Calculated properties

When WSi2 (I4/mmm) is measured, the volume is 13.48 Å³/atom (diffraction). According to DFT-r2SCAN, hexagonal tungsten silicide [P6222] has an average volume per atom of 13.3 A^3/atom.
At the DFT-r2SCAN level, Sc6Fe2Sn [Immm] shows an average volume per atom of 20.9 A^3/atom.
At the DFT-r2SCAN level, Bi2Rh2La [P4/nmm] shows an average volume per atom of 23.6 A^3/atom.
According to r2SCAN+U, MnCuO3 [P-1] has an average volume per atom of 9.7 A^3/atom.